compound  space group  system  method  result  measured
Ru2WTa  Pmmm  at p = 15 GPa  DFT (PBEsol)  lattice parameter a 2.835 Å; b lattice parameter 3.594 Å; lattice parameter c 5.640 Å; ρ_calc 16.38 g/cm3; ⟨dNN⟩ 2.682 Å; shortest Ta–neighbor distance in the first coordination shell 2.701 Å  -
AlGaCu2O4  P-3m1  uniaxial [0001] strain of -1%  DFT (PBEsol)  lattice parameter a 2.921 Å; lattice parameter c 11.25 Å; ρ_calc 5.748 g/cm3; ⟨dNN⟩ 1.864 Å; shortest O–neighbor distance in the first coordination shell 1.833 Å; longest center-to-vertex distance in the O coordination polyhedron 1.971 Å  -
Au2Ti  I4/mmm  -  DFT (PBEsol)  lattice parameter a 3.413 Å; lattice parameter c 8.457 Å; ρ_calc 14.89 g/cm3; ⟨dNN⟩ 2.788 Å  a = 3.43, c = 8.538 Å (diffraction)
Sn4C9Si3  P3m1  -  rVV10  lattice parameter a 2.991 Å; lattice parameter c 27.55 Å; ρ_calc 5.190 g/cm3; ⟨dNN⟩ 1.882 Å; shortest Si–neighbor distance in the first coordination shell 1.841 Å; longest center-to-vertex distance in the Si coordination polyhedron 1.961 Å  -
TiHfSr2O6  P4/mmm  -  DFT (r2SCAN)  lattice parameter a 5.660 Å; lattice parameter c 4.031 Å; ρ_calc 6.399 g/cm3; ⟨dNN⟩ 2.145 Å; shortest O–neighbor distance in the first coordination shell 1.950 Å; longest center-to-vertex distance in the O coordination polyhedron 2.052 Å  -
infinite-layer FeCaO2  P4/mmm  -  DFT (PBE)  lattice parameter a 3.858 Å; lattice parameter c 3.210 Å; ρ_calc 4.447 g/cm3; ⟨dNN⟩ 2.074 Å  a = 3.891, c = 3.354 Å (diffraction)
ZrCo2Si2  I4/mmm  uniaxial [001] strain of -1.5%  DFT (PBEsol)  lattice parameter a 3.726 Å; lattice parameter c 9.463 Å; ρ_calc 6.705 g/cm3; ⟨dNN⟩ 2.352 Å; shortest Zr–neighbor distance in the first coordination shell 2.878 Å; longest center-to-vertex distance in the Zr coordination polyhedron 3.011 Å  -
Mg2PbSeTe2  Imm2  -  DFT (r2SCAN)  lattice parameter a 4.498 Å; b lattice parameter 4.714 Å; lattice parameter c 20.01 Å; ρ_calc 4.617 g/cm3; ⟨dNN⟩ 2.761 Å; shortest Te–neighbor distance in the first coordination shell 2.779 Å  -
Hf2Ti3C5  R-3m  -0.5% biaxial strain in the (0001) plane  DFT (PBE)  lattice parameter a 3.150 Å; lattice parameter c 38.66 Å; ρ_calc 8.405 g/cm3; ⟨dNN⟩ 2.222 Å; shortest C–neighbor distance in the first coordination shell 2.197 Å; longest center-to-vertex distance in the C coordination polyhedron 2.278 Å  -
TaYO4  P-4m2  -  DFT (PBE)  lattice parameter a 3.589 Å; lattice parameter c 5.438 Å; ρ_calc 7.914 g/cm3; ⟨dNN⟩ 2.103 Å; smallest separation between any tantalum atom and another atom 2.024 Å  TaYO4 (phase not stated): density = 7.5 g/cm³ (Nb-activated phosphor)
NbZrPbSnO6  Imm2  uniaxial [100] strain of +1.5%  DFT (r2SCAN)  lattice parameter a 5.878 Å; b lattice parameter 5.768 Å; lattice parameter c 8.368 Å; ρ_calc 7.094 g/cm3; ⟨dNN⟩ 2.080 Å; shortest Sn–neighbor distance in the first coordination shell 2.381 Å  -
ZrHfO4  Pc  at p = 4 GPa  DFT (PBEsol)  lattice parameter a 5.051 Å; b lattice parameter 5.185 Å; lattice parameter c 5.191 Å; ρ_calc 8.255 g/cm3; ⟨dNN⟩ 2.064 Å  -